Calculations on ZrTiZnN (space group Cmcm) with r²SCAN yield a calculated density of 6.51 g/cm3, a decomposition energy ΔEd (compound minus competing phases) of -18 meV/atom, an atomisation energy per atom of 5.37 eV per atom and a DOS at EF of 0.50 per eV per atom.

Calculations on Gd4Ni3Bi8 (space group P-4m2) with r²SCAN yield a calculated density of 10.62 g/cm3, an atomisation energy per atom of 3.76 eV per atom and a DOS at EF of 0.50 per eV per atom.

Calculations on KSn2Se4 (space group Cm) with r²SCAN yield a total magnetic moment per atom of 0.00 μB/atom.

Calculations on Ga2Ti5N3 (space group R-3m) with r²SCAN yield a calculated density of 5.72 g/cm3, a decomposition energy ΔEd (compound minus competing phases) of 13 meV/atom, an atomisation energy per atom of 5.79 eV per atom and a DOS at EF of 0.56 per eV per atom.

Calculations on Na2TiTeO6 (space group R3) with HSE yield a calculated VBM–CBM gap of 4.48 eV.

With r²SCAN, we obtain for the (210) surface of ZrGe (space group Pnma) (remark: on (210), O next to Zr, H to Ge and Zr) a dissociation barrier of adsorbed H2O (r2SCAN) of 0.71 eV, a r2SCAN TS energy for H2O dissociation relative to the gas-phase molecule and clean surface of -0.21 eV and a r2SCAN final-state (FS) energy of H2O split into neighbouring adsorbates of -0.70 eV.

Calculations on Cu2HgSnSe2S2 (space group C2) with HSE yield a calculated VBM–CBM gap of 0.51 eV.

With r2SCAN+rVV10, we obtain for the (30-31) surface of BaCu2Zn3 (space group P6/mmm) a work function Φ of 3.04 eV.

With r²SCAN, we obtain for YNiSi3 (space group Cmmm) a shear modulus G of 94 GPa and a Young's modulus E of 227 GPa.

Calculations on RaLaAlO4 (space group P212121) with DD-RSH-CAM with spin-orbit coupling yield a calculated VBM–CBM gap of 7.12 eV.

With r2SCAN+rVV10, we obtain for a (2-21)-oriented surface of SbPO2F6 (space group P-1) a surface energy σ of 0.15 J m-2.

Calculations on K2ZnTe2 (space group Ibam) with DD-r2SCANH with spin-orbit coupling yield a calculated VBM–CBM gap of 3.32 eV. When it is measured, the band gap is 3.0 eV (powder, optical).

Calculations on pyrochlore terbium stannate with r²SCAN yield an atomic volume of 12.8 Å³/atom.

With r2SCAN, from the Fermi surface, we obtain for MnCo6Al5 (space group P-3m1) a mean intraband plasma frequency of 2.74 eV.

With r2SCAN+rVV10, we obtain for Cu2BeGeTe4 (space group I-42m) a calculated density of 5.89 g/cm3, a decomposition energy ΔEd (compound minus competing phases) of 32 meV/atom and an atomisation energy per atom of 3.43 eV per atom.

With r²SCAN, we obtain for TiNbC2 (space group P4/mmm) a formation energy of -0.84 eV per atom.

With r²SCAN, we obtain for a (10-11)-oriented surface of Nb3Mo3Al2 (space group R32) (remark: on (10−11), next to Nb) a dissociation barrier of adsorbed CH4 (r2SCAN) of 0.51 eV, a r2SCAN CH4(g) dissociative chemisorption barrier of 0.224 eV and a r2SCAN TS energy for CH4 dissociation relative to the gas-phase molecule and clean surface of 0.22 eV.

Calculations on the (210) surface of MnPd2 (space group Pnma) (slab: large) with r²SCAN yield a *CO adsorption energy ΔE from r2SCAN of -1.42 eV.

Calculations on Sc3Rh4Cu (space group P4/mmm) with r²SCAN yield a total magnetic moment per atom of 0.00 μB/atom.

Calculations on BiIn3S6 (space group P21/m) with r2SCAN+rVV10 yield a formation energy of -0.67 eV per atom.

Calculations on ScCrO3 (scandium chromite) (space group Pnma) with r²SCAN yield an elongation of the equilibrium crystal shape of 1.007, a degree of flatness of the equilibrium particle shape of 1.1, a mean surface energy of the equilibrium morphology of 1.74 J m-2, a formation energy of a 5-nanometer particle of -2.988 eV per atom and a Wulff crystal sphericity of 0.92.

Calculations on a (113)-oriented surface of CoNiB (space group Fmmm) with RPBE yield a DFT-RPBE adsorption energy E_ads of O of -0.386 eV.

Calculations on a (001)-oriented surface of Er2Co2Sn (space group Immm) with r²SCAN yield a r2SCAN E_ads(H2, molecular) of -0.08 eV.

Calculations on Ba3InAs3 (space group Pnma) with r2SCAN+rVV10 yield an atomic volume of 33.3 Å³/atom. Experiment gives it a volume of 32.86 Å³/atom (diffraction).

With r²SCAN, we obtain for a (310)-oriented surface of zincochromite (zinc chromite) (remark: may be polar) a surface energy σ of 1.99 J m-2.

With a learned potential, on slabs that it relaxed and DFT didn't, we obtain for α-bismuth ferrite a weighted surface energy ⟨γ⟩ from the Wulff construction (slabs optimised with an ML potential, not with DFT) of 0.997 J m-2, a surface area share of the dominant form in the equilibrium morphology (slabs relaxed by ML potential, not DFT) of 62 %, a flatness of the Wulff polyhedron based on surface slabs relaxed only with a machine-learned force field of 1, an elongation of the Wulff polyhedron based on surface slabs relaxed by a machine-learned force field instead of DFT of 1.03 and a Wulff particle sphericity Ψ (surface slabs relaxed by a machine-learning force field, not DFT) of 0.91.

With r²SCAN, we obtain for LaNi4As2 (space group P42/mnm) an atomic volume of 14.8 Å³/atom.

With r2SCAN+U, we obtain for the (001) surface of CaCo2O4 (space group I41/a) (on: anion) an anion-site hydrogen adsorption energy ΔE_ads of -1.75 eV.

With GGA-PBEsol, we obtain for YZr2Sn (space group Cmcm) a shear modulus G of 43 GPa and a Young's modulus E of 109 GPa.

Calculations on alpha-germanium telluride with r²SCAN yield a total magnetic moment per atom of 0.00 μB/atom.

With r²SCAN, we obtain for a (113)-oriented surface of Tb2ZrAl9 (space group P4/mmm) a work function Φ of 4.13 eV.

Calculations on a (311)-oriented surface of RuCuBe2 (space group P4/mmm) with r²SCAN yield a work function Φ of 4.66 eV.